Computed values

crystal, space group, system, theory, result, expt.
AlB2N3, P3m1, "(11-20) biaxial strain, ε = +2%", evGW0@r2SCAN, calculated smallest direct gap 5.918 eV, -
Cd3STe2, Imm2, -2% biaxial strain in the (001) plane, DD-RSH-CAM, calculated smallest direct gap 1.591 eV, -
CsCdSb, P63/mmc, -, rSCAN, calculated smallest direct gap 0.348 eV, -
AlVO4, Fd-3m, -, DD-RSH-CAM, calculated smallest direct gap 6.142 eV, -
SrAs2O6, C2/m, -, HSE, calculated smallest direct gap 4.498 eV, -
BaSrBi2O2Te3, Cm, -, HSE12s, calculated smallest direct gap 1.669 eV, -
CaBiAsO6, P312, "(11-20) biaxial strain, ε = +0.5%", GGA-PBEsol, calculated smallest direct gap 1.888 eV, -
thortveitite-type Sc2Ge2O7, C2/m, "+3% biaxial strain parallel to (100), zero out-of-plane strain", HSE, calculated smallest direct gap 5.924 eV, -
TaPtGa, F-43m, "+2% uniaxial strain along [110], other dimensions held", HSE, calculated smallest direct gap 1.548 eV, -
tetradymite-type Bi2Te2Se, R-3m, "+3% strain along the [1-100] axis, no transverse cell relaxation", HSE06+D3(BJ), "calculated smallest direct gap 0.315 eV; energy relative to the unstrained cell 7.399 meV/atom; uniaxial stress, positive in tension 2.516 GPa", "unstrained Bi2Te2Se (kawazulite, rhombohedral tetradymite-type, R-3m): band gap = 0.28 eV (295 K, infrared transmission)"
Y2In2AlN5, R-3m, -, MS-PBEl, calculated smallest direct gap 1.668 eV, -
Zr2TiSSe5, Cm, -, HSE06+D3(BJ), calculated smallest direct gap 0.764 eV, -